First-principles data

Compound  Space group  Case  observed  Theory  Remark  Result
WMoS3Se  P3m1, no. 156  ε_biax = -1% in the (0001) plane  -  PBE+D3(BJ)  -  out-of-plane strain normal to (0001) 0.360 %
ScLuTa2O8  P2, no. 3  -  -  PBE  -  average distance from the Sc site to its 6 nearest neighbors 2.152 Å
Ga2TeSe  P-6m2, no. 187  at 3 gigapascals  -  PBE+D3(BJ)  -  relative volume change -7.695 %
Na2ZnV2O7  P-421m, no. 113  -  a = 8.271 Å (X-ray and neutron powder diffraction)  PBE+U  -  unit-cell edge length a 8.408 Å; unit-cell edge length c 5.209 Å
rhombohedral antimony selenide  -  -  -  PBE+D3(BJ)  -  elastic stiffness constant C44 31.18 GPa
GeSiCSn  Pmm2, no. 25  at 4 gigapascals  -  rev-vdW-DF2  -  cell volume per atom 17.9 Å³ per atom
Fe2Hg3Sn2  Pnma, no. 62  -  -  PBE  -  largest atomic spin magnetic moment 2.600 Bohr magnetons
alpha-lithium aluminum hexahydride  -  +2% axial strain in the [0001] direction  -  MS2  -  computed Eg 4.07 eV
Fe2CoMn  R-3m, no. 166  -  -  PET-OMat-S (machine-learned potential)  -  elastic stiffness constant C44 82.83 GPa; ν (Hill average) 0.126; longitudinal wave velocity of the polycrystalline aggregate 4.946 km s⁻¹; aggregate shear-wave velocity VS 3.236 km s⁻¹; elastic Debye temperature θD 482.1 K
cubic gallium arsenide  -  -  volume = 22.59 Å³/atom (diffraction)  LDA  -  cell volume per atom 22.2 Å³ per atom
Ti2CrB2  P4/mbm, no. 127  -  -  r²SCAN  -  cell volume per atom 10.6 Å³ per atom
ScInO3  R3c, no. 161  ε_biax = -1.5% in the (10-10) plane  -  TPSS  -  CBM effective mass 0.39 mₑ
Sr2CdMoS6  I4/m, no. 87  -  -  LDA  -  DOS within ~0.2 eV of EF 0.674 states/eV per atom; largest atomic spin magnetic moment 0.003 Bohr magnetons
CdCu3O4  Pm, no. 6  ε_biax = +1.2% in the (001) plane  -  PBEsol  -  longest O bond length in the first coordination shell 2.180 Å; out-of-plane strain normal to (001) -1.786 %
Sc2YAlO6  R3  -  -  MACE-MPA-0+D3(BJ) (machine-learned potential)  -  K0 164 GPa
TiNbN2  P4/mmm  +1% uniaxial strain along [001]  -  r²SCAN  -  DOS within ~0.2 eV of EF 0.427 states/eV per atom; mean carrier speed at the Fermi energy 8.464 10⁵ m/s
CdZn3S4  P3m1  -2.4% uniaxial strain along [1-100]  Cd0.25Zn0.75S (alloy, P63mc): band gap = 3.2 eV (film, optical absorption)  HSE06@PBE  -  computed minimum direct energy gap 2.604 eV
Mn2OSe  P-4m2, no. 115  ε_biax = -1% in the (001) plane  -  PBEsol  doubtful  out-of-plane strain normal to (001) 1.346 %
TeSe  C2, no. 5  ordering with C2 symmetry, 33% of pairs unlike  -  PBEsol  -  configurational energy relative to the ordered C2 structure containing 100% unlike pairs 49.27 meV/atom
TiVO4  Cmmm, no. 65  ε_biax = +1.6% in the (100) plane  -  PBEsol  -  net spin moment 0.17 μB per atom
Sr2TiPbO6  Fm-3m  on the lattice of Ba2TiPbO6  -  PBE  doubtful  direction-averaged optical dielectric constant 6.094
InGaSe2  R3m, no. 160  at 2 gigapascals  -  LDA  -  lowest zone-centre optic mode frequency (negative when imaginary) 49.45 cm^-1
WZ aluminum arsenide  -  at the lattice parameters of GaAs  unstrained AlAs (F-43m): longitudinal speed of sound = 5.7 km/s (approximate, derived from GaAs/AlAs superlattice line frequencies with elastic model, along growth axis, Raman folded acoustic phonons); unstrained AlAs (sphalerite, F-43m): Debye temperature = 417 K  PBEsol  -  elastic stiffness constant C13 39.52 GPa; elastic stiffness constant C33 151.5 GPa; elastic stiffness constant C44 30.65 GPa; longitudinal wave velocity of the polycrystalline aggregate 5.822 km s⁻¹; aggregate shear-wave velocity VS 3.191 km s⁻¹; elastic Debye temperature θD 374.3 K
Ru4Ge3Si  R3, no. 146  ε_biax = -1% in the (11-20) plane  -  HSE06  doubtful: the step to a band edge, which was taken from another method's bands, may not hold here  computed minimum direct energy gap 0.630 eV